Formula & Symmetry & System & experiment & Functional & Remark & Result \\
\hline
Cs$_{4}$AuInSn$_{3}$(110) surface & P1 & - & - & DFT-r2SCAN & - & surface energy 0.10 J/m2 \\
Mn$_{2}$Pd$_{2}$B & Cmmm & - & - & DFT-r2SCAN & - & largest atomic moment 4.40 μB; magnetisation 0.00 T; size of the spin polarisation at Fermi level 0.00 %; lead of parallel spins over the best other order -147.3 meV per magnetic atom \\
Tl2O & P-3m1 & - & Tl2O (R-3m): volume = 22.51 Å³/atom (diffraction) & r²SCAN+rVV10 & - & volume 22.8 Å³/atom \\
Sc6Co8Ir8Si7 & Fm-3m & - & - & DFT-r2SCAN & the magnetic order is undecided & net magnetic moment 0.23 μB/atom \\
Mn(N$_{2}$H$_{4}$)(SO$_{4}$) & Pccn & (111) surface & - & DFT-r2SCAN & - & surface energy 0.45 J/m2 \\
ordered BaGe$_{0.5}$Si$_{0.5}$P$_{2}$ & C2 & - & - & DFT-r2SCAN & - & net magnetic moment 0.00 μB/atom \\
AgBiRuO4 & Pnma & - & - & r²SCAN+rVV10 & - & density 8.81 g/cm³; energy above competing phases 90 meV/atom; cohesive energy 4.39 eV/atom \\
Th2Mn3Si & R-3m & - & - & DFT-r2SCAN & - & density 9.24 g/cm³; energy above competing phases 104 meV/atom; cohesive energy 4.57 eV/atom; states at Fermi level 0.87 per eV per atom \\
MnO2 & P-31m & - & - & DFT-r2SCAN & - & net magnetic moment 0.00 μB/atom \\
Mn$_{2}$MoO$_{6}$ & P4$_{2}$/mnm & - & - & r²SCAN+U & - & volume 10.7 Å³/atom \\
Li$_{3}$Te$_{2}$ & C2 & - & - & DFT-r2SCAN & - & density 3.75 g/cm³; energy above competing phases 9 meV/atom; cohesive energy 2.92 eV/atom \\
Sc$_{2}$Ta$_{3}$Ir$_{5}$ & P2$_{1}$/m & - & - & DFT-r2SCAN & - & density 16.26 g/cm³; energy above competing phases 32 meV/atom; cohesive energy 7.56 eV/atom; states at Fermi level 0.41 per eV per atom \\
Ni$_{2}$Au & P2/c & - & - & DFT-r2SCAN & - & volume 13.0 Å³/atom \\
scheelite-type ScVO4 & I41/a & - & ScVO4 (zircon, I41/amd): bulk modulus = 178 GPa (300 K, high-pressure powder XRD) & DFT-r2SCAN & - & bulk modulus 175 GPa \\
Zn2CoMnO4 & Pm & - & - & r²SCAN+U & - & largest atomic moment 3.99 μB; magnetisation 0.00 T; lead of parallel spins over the best other order -60 meV per magnetic atom \\
PtInSi$_{2}$ & P4/nmm & - & - & DFT-r2SCAN & - & volume 17.5 Å³/atom \\
CrGa & Pnma & (210) surface & - & DFT-r2SCAN & - & surface energy 1.12 J/m2 \\
LaTiTaN$_{4}$ & Pbca & - & - & DFT-r2SCAN & - & density 8.04 g/cm³; cohesive energy 6.64 eV/atom \\
Cu$_{2}$IrO$_{5}$ & P-3m1 & - & - & DFT-r2SCAN & - & largest atomic moment 0.85 μB; magnetisation 0.00 T; size of the spin polarisation at Fermi level 0.00 %; lead of parallel spins over the best other order -129 meV per magnetic atom \\
Sn$_{2}$Sb$_{2}$O$_{5}$ & P2/m & - & - & r²SCAN+rVV10 & - & density 6.68 g/cm³; energy above competing phases 55 meV/atom; cohesive energy 4.49 eV/atom; states at Fermi level 0.09 per eV per atom \\
C14 Laves phase TaFe$_{2}$ & - & - & - & DFT-r2SCAN & - & volume 13.5 Å³/atom \\
Fe$_{2}$SiO$_{3}$Se & Ima2 & - & - & r²SCAN+rVV10 & - & volume 16.3 Å³/atom \\
FeCr$_{3}$TiTe$_{6}$(2-1-13) surface & R3 & - & - & DFT-r2SCAN & - & surface energy 0.38 J/m2 \\
iron(II) molybdate (FeMoO4) & C2/m, No. 12 & - & - & r²SCAN+U & - & shear modulus 54 GPa; Young's modulus 145 GPa \\